Simulation summary

monoclinic Ba2N2At (C2/c) was studied in PET-MAD-S 1.6 (machine-learned potential), where its polycrystalline shear modulus in the Voigt-Reuss-Hill approximation equals 17.34 GPa, its Young's modulus (Voigt–Reuss–Hill average) equals 44.01 GPa, its Poisson's ratio (Voigt–Reuss–Hill average) equals 0.269, its polycrystalline longitudinal elastic wave velocity v_l equals 3.031 km s⁻¹, its transverse sound velocity v_t of the polycrystalline aggregate equals 1.703 km s⁻¹ and its elastic Debye temperature θ_D equals 184.8 K.

Within MACE-MPA-0 (machine-learned potential), orthorhombic Nb2VCr (Cmmm) is found to have a polycrystalline shear modulus in the Voigt-Reuss-Hill approximation of 28.16 GPa, a Young's modulus (Voigt–Reuss–Hill average) of 80.60 GPa, a C11 of 329.9 GPa, a C12 of 128.1 GPa, a C13 of 132.0 GPa and a C33 of 312.5 GPa.

monoclinic Au7CdAg2 (C2/m) was studied in PET-MAD-S 1.6 (machine-learned potential), where its polycrystalline shear modulus in the Voigt-Reuss-Hill approximation equals 22.99 GPa, its Young's modulus (Voigt–Reuss–Hill average) equals 64.34 GPa, its highest phonon frequency at q = 0 for the cell used in the calculation equals 139.9 cm-1, its ΔH_mix relative to Au7Ag3 (C2/m) and Au7Cd3 (C2/m) equals -11.78 meV atom⁻¹, its Poisson's ratio (Voigt–Reuss–Hill average) equals 0.399 and its polycrystalline longitudinal elastic wave velocity v_l equals 2.942 km s⁻¹.

Within SevenNet-0 (machine-learned potential), hexagonal Sc4InSnC2 (P-6m2) is found to have a polycrystalline shear modulus in the Voigt-Reuss-Hill approximation of 32.73 GPa, a Young's modulus (Voigt–Reuss–Hill average) of 87.59 GPa, a C11 of 133.3 GPa, a C12 of 63.88 GPa, a C13 of 66.12 GPa and a C33 of 154.2 GPa.

monoclinic K2AcBiTe4 (P2/m) was studied in DFT (PBEsol), where its polycrystalline shear modulus in the Voigt-Reuss-Hill approximation equals 14.32 GPa, its Young's modulus (Voigt–Reuss–Hill average) equals 36.29 GPa, its Poisson's ratio (Voigt–Reuss–Hill average) equals 0.268, its polycrystalline longitudinal elastic wave velocity v_l equals 2.847 km s⁻¹, its transverse sound velocity v_t of the polycrystalline aggregate equals 1.604 km s⁻¹ and its elastic Debye temperature θ_D equals 157.7 K.

Zn8SeTe7 (Pmm2) was studied in PET-OMat-S (machine-learned potential), where its polycrystalline shear modulus in the Voigt-Reuss-Hill approximation equals 20.84 GPa, its Young's modulus (Voigt–Reuss–Hill average) equals 53.96 GPa, its Poisson's ratio (Voigt–Reuss–Hill average) equals 0.295, its polycrystalline longitudinal elastic wave velocity v_l equals 3.646 km s⁻¹, its transverse sound velocity v_t of the polycrystalline aggregate equals 1.966 km s⁻¹ and its elastic Debye temperature θ_D equals 213.2 K.

Li3Hg2In3Se3S5 (P1) was studied in SevenNet-0 (machine-learned potential), where its polycrystalline shear modulus in the Voigt-Reuss-Hill approximation equals 13.61 GPa, its Young's modulus (Voigt–Reuss–Hill average) equals 36.00 GPa, its highest phonon frequency at q = 0 for the cell used in the calculation equals 315.4 cm-1, its ΔH_mix relative to Li3Hg2In3Se8 (P-4) and Li3Hg2In3S8 (P-4) equals 5.899 meV atom⁻¹, its Poisson's ratio (Voigt–Reuss–Hill average) equals 0.323 and its polycrystalline longitudinal elastic wave velocity v_l equals 3.321 km s⁻¹.

Within SevenNet-l3i5 (machine-learned potential), monoclinic Co3NiB4 (Cm) is found to have a polycrystalline shear modulus in the Voigt-Reuss-Hill approximation of 99.50 GPa, a Young's modulus (Voigt–Reuss–Hill average) of 269.1 GPa, a highest phonon frequency at q = 0 for the cell used in the calculation of 695.5 cm-1, a ΔH_mix relative to NiB (Cmcm) and CoB (Cmcm) of 18.25 meV atom⁻¹, a Poisson's ratio (Voigt–Reuss–Hill average) of 0.352 and a polycrystalline longitudinal elastic wave velocity v_l of 7.682 km s⁻¹.

Within MACE-MPA-0 (machine-learned potential), orthorhombic CoAlO4 (Cmmm) is found to have a polycrystalline shear modulus in the Voigt-Reuss-Hill approximation of 63.72 GPa, a Young's modulus (Voigt–Reuss–Hill average) of 167.4 GPa, a Poisson's ratio (Voigt–Reuss–Hill average) of 0.313, a polycrystalline longitudinal elastic wave velocity v_l of 7.201 km s⁻¹, a transverse sound velocity v_t of the polycrystalline aggregate of 3.754 km s⁻¹ and an elastic Debye temperature θ_D of 597.4 K.

monoclinic RbGeF2Cl (P21/m) was studied in DFT (PBEsol), where its polycrystalline shear modulus in the Voigt-Reuss-Hill approximation equals 4.63 GPa, its Young's modulus (Voigt–Reuss–Hill average) equals 12.16 GPa, its Poisson's ratio (Voigt–Reuss–Hill average) equals 0.312, its polycrystalline longitudinal elastic wave velocity v_l equals 2.261 km s⁻¹ and its transverse sound velocity v_t of the polycrystalline aggregate equals 1.181 km s⁻¹.

Within EAM (force field), tetragonal Ag3Cu (P4/nmm) is found to have a polycrystalline shear modulus in the Voigt-Reuss-Hill approximation of 33.23 GPa, a Young's modulus (Voigt–Reuss–Hill average) of 90.89 GPa, a C11 of 167.3 GPa, a C12 of 71.90 GPa, a C13 of 105.3 GPa and a C33 of 131.4 GPa.

Within EAM (force field), tetragonal Ti2Pt (I4/mmm) is found to have a polycrystalline shear modulus in the Voigt-Reuss-Hill approximation of 29.07 GPa, a Young's modulus (Voigt–Reuss–Hill average) of 81.83 GPa, a C11 of 154.7 GPa, a C12 of 139.3 GPa, a C13 of 148.9 GPa and a C33 of 158.1 GPa.

Within SevenNet-0 (machine-learned potential), FeNi5Pt (Imm2) is found to have a polycrystalline shear modulus in the Voigt-Reuss-Hill approximation of 66.97 GPa, a Young's modulus (Voigt–Reuss–Hill average) of 183.5 GPa, a highest phonon frequency at q = 0 for the cell used in the calculation of 281.8 cm-1, a ΔH_mix relative to FeNi6 (Immm) and FePt6 (Immm) of 5.949 meV atom⁻¹, a Poisson's ratio (Voigt–Reuss–Hill average) of 0.370 and a polycrystalline longitudinal elastic wave velocity v_l of 5.428 km s⁻¹.

Within PET-OMat-S (machine-learned potential), monoclinic Ca2NbN3 (C2/c) is found to have a polycrystalline shear modulus in the Voigt-Reuss-Hill approximation of 51.69 GPa, a Young's modulus (Voigt–Reuss–Hill average) of 135.1 GPa, a Poisson's ratio (Voigt–Reuss–Hill average) of 0.307, a polycrystalline longitudinal elastic wave velocity v_l of 6.993 km s⁻¹, a transverse sound velocity v_t of the polycrystalline aggregate of 3.690 km s⁻¹ and an elastic Debye temperature θ_D of 490.7 K.

Within SevenNet-0 (machine-learned potential), WC-type niobium nitride is found to have a polycrystalline shear modulus in the Voigt-Reuss-Hill approximation of 152.4 GPa, a Young's modulus (Voigt–Reuss–Hill average) of 393.9 GPa, a C11 of 472.8 GPa, a C12 of 210.8 GPa, a C13 of 196.2 GPa and a C33 of 742.8 GPa. Experimentally, NbN (hexagonal epsilon, P63/mmc) has a shear modulus of 201 GPa (ceramic, 300 K, ultrasonic measurements) and a Young's modulus of 510 GPa (ceramic, 300 K, ultrasonic measurements).

Within MACE-MPA-0 (machine-learned potential), monoclinic KRb5Au2Br4 (C2/m) is found to have a polycrystalline shear modulus in the Voigt-Reuss-Hill approximation of 6.65 GPa, a Young's modulus (Voigt–Reuss–Hill average) of 16.98 GPa, a highest phonon frequency at q = 0 for the cell used in the calculation of 109.9 cm-1, a ΔH_mix relative to Rb3AuBr2 (Immm) and K3AuBr2 (Immm) of 1.044 meV atom⁻¹, a Poisson's ratio (Voigt–Reuss–Hill average) of 0.277 and a polycrystalline longitudinal elastic wave velocity v_l of 2.344 km s⁻¹.